Formula & Symmetry & Case & Functional & Remark & ΔH$_{f}$ [eV atom⁻¹] & observed \\
\hline
hexagonal HfTiN$_{2}$ & P$\bar{6}$m2, no. 187 & - & PET-MAD-S 1.6 (machine-learned potential) & - & -1.9 & - \\
monoclinic Cu$_{2}$InScO$_{4}$ & P2/m, no. 10 & - & revPBE & doubtful: it includes the strain energy of another functional's geometry & -1.6 & - \\
rhombohedral WHfCSi & R3m, no. 160 & - & PET-OMAD-S (machine-learned potential) & doubtful: it relaxed to a cell whose proportions differ from the given one's by over 8% & -0.4 & - \\
monoclinic SnSi$_{3}$O$_{8}$ & C2, no. 5 & - & MACE-MPA-0+D3(BJ) (machine-learned potential) & - & -2.6 & - \\
tetragonal YTaO$_{4}$ & I$\bar{4}$m2, no. 119 & - & MS2 & doubtful: it includes the strain energy of another functional's geometry & -3.2 & YTaO4 (M' monoclinic, P2/c): formation enthalpy -2067 kJ/mol (powder, 298 K, oxide melt solution calorimetry with literature oxide enthalpies) \\
tetragonal Ag$_{6}$InSi & P4/mmm, no. 123 & - & DFT-PBEsol & - & 0.0 & - \\
monoclinic Hg$_{4}$Cr$_{2}$As$_{3}$I$_{3}$ & Pm, no. 6 & ferromagnetic order & SCAN & doubtful: it includes the strain energy of another functional's geometry & -0.2 & - \\
tetragonal Li$_{2}$CdSiS$_{4}$ & I$\bar{4}$, no. 82 & - & MACE-MPA-0 (machine-learned potential) & - & -1.0 & - \\
tetragonal TiWCo$_{6}$ & P4/mmm, no. 123 & - & MACE-MPA-0 (machine-learned potential) & - & -0.2 & - \\
tetragonal HfTaO$_{4}$ & P$\bar{4}$m2, no. 115 & - & DFT-PBE & doubtful: it includes the strain energy of another functional's geometry & -2.9 & - \\
rhombohedral GeSi$_{7}$C$_{8}$ & R3m, no. 160 & - & rSCAN & doubtful: it includes the strain energy of another functional's geometry & -0.3 & - \\
hexagonal WBiBr & P$\bar{6}$m2, no. 187 & - & PBE+D3(BJ) & - & 0.4 & - \\
tetragonal HfZrO$_{4}$ & I4$_{1}$/amd, no. 141 & - & DFT (r2SCAN) & doubtful: it includes the strain energy of another functional's geometry & -3.8 & - \\
cubic BaCaTiZrO$_{6}$ & F$\bar{4}$3m, no. 216 & - & DFT-PBE & - & -3.2 & - \\
rhombohedral LiSr$_{3}$VO$_{6}$ & R$\bar{3}$c, no. 167 & - & PBE+U & - & -2.9 & - \\
Zr3VS8 & - & sheet & DFT-PBE & doubtful: it includes the strain energy of another functional's geometry & -1.3 & - \\